Computed values

Compound & Symmetry & Case & Method & Result & measured \\
\hline
RbAu & Pm$\bar{3}$m & Ba at the Rb position, 12.5% Ba-doped & r2SCAN & lattice constant a 4.085 Å; mean distance from the doped site to its 8 nearest neighbours 3.363 Å; change in volume per atom -1.072 % & - \\
NbSiAs & P4/nmm & Bi at the As position, 1 out of 8 & r2SCAN & substitution energy 1.78 eV & - \\
PbI$_{2}$ & Cmce & nanosheet, layer count 2 & HSE06@PBE & calculated band gap 3.07 eV & PbI2 (R-3m): band gap 2.8 eV (film, 2 layers, scanning tunnelling spectroscopy) \\
MgZnHf2O6 & R3 & neutral Hf vacancy (site 1 of 2), 40-atom cell & MS2 & calculated widest gap near the Fermi level 3.404 eV; calculated gap between filled and empty levels 0.000 eV & - \\